DFT results

formula & space group & measured & method & result \\
\hline
Fe2AlB2 & Cmmm & - & DFT (PBEsol) & mean spin polarisation of the phonon-limited current 81 %; largest phonon-limited transport spin polarisation along any direction 84 %; magnitude of the mean phonon-limited current spin polarization 81 %; ρ$_{ph}$(300 K) along the most conductive axis 26.48 μΩ-cm \\
SbF$_{3}$ & Ama2, no. 40 & - & optB86b-vdW & net magnetic moment μ 0.0 μB per atom \\
Ti3SnO8 & Cmmm & - & HSE06 hybrid DFT & net magnetic moment μ 0.0 μB per atom \\
SnTa2O6 & C2/c & SnTa2O6 (Cc): volume = 12.85 Å³/atom (diffraction) & HSE06 hybrid DFT & mean atomic volume 13 Å³ per atom \\